DFT results

KYS2 (potassium yttrium sulfide) (P63/mmc, No. 194) by HSE06 => computed band gap 3.3 eV [lab value: KYS2 (R-3m): optical gap = 4.01 eV (at room temperature, from photoluminescence excitation spectra, on an Eu-doped single crystal)]
BeCdPN3 (Cc, No. 9) by HSEsol => computed least direct gap 4.84 eV, density 5.55 g/cm³, energy above competing phases 83 meV/atom
H4O9SrS2 (P-1, No. 2) by r²SCAN+rVV10 => net magnetic moment 0.0 μB per atom
elpasolite ScKCs2Cl6 by G0W0 with the Bethe-Salpeter equation (from r²SCAN) => computed optical gap by G0W0 and the Bethe-Salpeter equation 5.63 eV, energy of the lowest direct exciton by G0W0 and the Bethe-Salpeter equation 5.64 eV, computed binding energy of the exciton that the optical gap counts 2.07 eV
KTlO (C2/m) by HSE06 => computed least direct gap 2.48 eV
FeAlO4H2 (Fdd2, No. 43) by r²SCAN+U => volume 8 Å³ per atom
MnCrTi2O6 (manganese chromium titanium oxide) (P1, No. 1) by r²SCAN+U => density 4.70 g/cm³
RbMnTe2 (I-4m2) by r²SCAN+rVV10 => net magnetic moment 1.0 μB per atom